First-principles data

Compound & Space group & System & Method & Result & experiment \\
\hline
HfTiBN & R3m & - & GGA-PBE & lattice constant a 3.191 Å; lattice constant c 15.91 Å; density 8.919 g/cm³; mean distance to the nearest neighbour 2.240 Å; shortest distance from Ti to its first shell of neighbours 2.226 Å; longest distance from Ti to its first shell of neighbours 2.246 Å & - \\
Co$_2$InSb & P2$_1$ & uniaxial [001] strain of +1.5% & r²SCAN & lattice constant a 4.943 Å; lattice constant b 4.924 Å; lattice constant c 5.093 Å; density 9.519 g/cm³; mean distance to the nearest neighbour 2.520 Å; shortest distance from Co to its first shell of neighbours 2.490 Å & - \\
Rb$_3$V$_2$F$_9$ & P6$_3$/mmc & - & PBE+U & lattice constant a 6.170 Å; lattice constant c 15.10 Å & - \\
Ti$_8$C$_5$ & R-3m & (0001) plane strained biaxially by +1.5% & r²SCAN & lattice constant a 6.219 Å; lattice constant c 14.75 Å; density 4.468 g/cm³; mean distance to the nearest neighbour 2.127 Å; shortest distance from C to its first shell of neighbours 2.115 Å; longest distance from C to its first shell of neighbours 2.187 Å & unstrained Ti8C5 (trigonal ordered, R-3m): a = 6.115, c = 14.9 Å \\
ordered Y$_3$Sc$_{0.5}$Ga$_{0.5}$N$_4$ & C2/m & uniaxial [001] strain of -0.5% & GGA-PBE & lattice constant a 22.11 Å; lattice constant b 3.387 Å; lattice constant c 5.901 Å; density 5.745 g/cm³; mean distance to the nearest neighbour 2.362 Å; shortest distance from Y to its first shell of neighbours 2.370 Å & - \\
PbHf$_3$O$_4$H$_6$ & Fm-3m & pressurized to 12 GPa & GGA-PBEsol & lattice constant a 10.28 Å; density 9.942 g/cm³; mean distance to the nearest neighbour 2.035 Å & - \\
SnS & Pnma & uniaxial [001] strain of +2% & GGA-PBEsol & lattice constant a 11.06 Å; lattice constant b 3.958 Å; lattice constant c 4.311 Å; density 5.306 g/cm³; mean distance to the nearest neighbour 2.637 Å; shortest distance from Sn to its first shell of neighbours 2.637 Å & SnS (Pnma): a = 11.188, b = 3.977, c = 4.318 Å (295 K, powder XRD, on the paper's own axes); unstrained SnS (orthorhombic, Pnma): density = 5.08 g/cm³ \\
Y2InGa3N6 & P31m & - & GGA-PBEsol & lattice constant a 5.945 Å; lattice constant c 5.548 Å; density 5.728 g/cm³; mean distance to the nearest neighbour 2.008 Å; shortest distance from Ga to its first shell of neighbours 1.915 Å; longest distance from Ga to its first shell of neighbours 2.060 Å & - \\
YScTa$_2$O$_8$ & P2 & - & GGA-PBEsol & lattice constant a 4.961 Å; lattice constant b 5.651 Å; lattice constant c 5.178 Å; density 7.149 g/cm³; mean distance to the nearest neighbour 1.965 Å; β of the conventional cell 93.41 ° & - \\
GeSi$_5$ & P3m1 & (0001) plane strained biaxially by +2% & GGA-PBE & lattice constant a 3.964 Å; lattice constant c 19.17 Å; density 2.713 g/cm³; mean distance to the nearest neighbour 2.403 Å; shortest distance from Ge to its first shell of neighbours 2.431 Å; longest distance from Ge to its first shell of neighbours 2.450 Å & - \\
cubic Hf3N4 & I-43d & - & r²SCAN & lattice constant a 6.683 Å; density 13.16 g/cm³; mean distance to the nearest neighbour 2.187 Å & a = 6.701 Å (powder X-ray diffraction), density = 13.06 g/cm³ (cubic (c-Hf3N4)) \\
fluorite-type AuAl$_2$ & - & - & GGA-PBEsol & lattice constant a 6.012 Å; density 7.668 g/cm³; mean distance to the nearest neighbour 2.603 Å; shortest distance from Au to its first shell of neighbours 2.603 Å; longest distance from Au to its first shell of neighbours 2.603 Å & a = 6 Å (face-centred cubic), density = 7.71 g/cm³ (fcc, X-ray density from lattice constant) \\
Zr$_5$CuPb$_3$ & P6$_3$/mcm & pressurized to 1 GPa & GGA-PBE & lattice constant a 8.758 Å; lattice constant c 5.935 Å; density 9.616 g/cm³; mean distance to the nearest neighbour 2.858 Å; shortest distance from Cu to its first shell of neighbours 2.707 Å; longest distance from Cu to its first shell of neighbours 2.967 Å & - \\
Li$_{16}$Nb$_2$N$_8$O & R-3 & (0001) plane strained biaxially by -0.8% & GGA-PBE & lattice constant a 5.927 Å; lattice constant c 25.61 Å; density 2.717 g/cm³; mean distance to the nearest neighbour 2.005 Å; shortest distance from O to its first shell of neighbours 1.988 Å; longest distance from O to its first shell of neighbours 2.026 Å & unstrained Li16Nb2N8O (R-3): a = 5.984 Å (single crystal, single-crystal diffraction) \\
RbGeBrI$_2$ & Cm & uniaxial [001] strain of +1.2% & GGA-PBEsol & lattice constant a 8.464 Å; lattice constant b 8.262 Å; lattice constant c 5.610 Å; density 4.173 g/cm³; mean distance to the nearest neighbour 2.874 Å; longest distance from Rb to its first shell of neighbours 4.164 Å & - \\
ordered Rb$_{0.5}$K$_{0.5}$Br$_{0.5}$I$_{0.5}$ & P4/mmm & (001) plane strained biaxially by +1.2% & GGA-PBE & lattice constant a 5.071 Å; lattice constant c 7.183 Å; density 2.979 g/cm³; mean distance to the nearest neighbour 3.586 Å; shortest distance from Br to its first shell of neighbours 3.586 Å; longest distance from Br to its first shell of neighbours 3.591 Å & - \\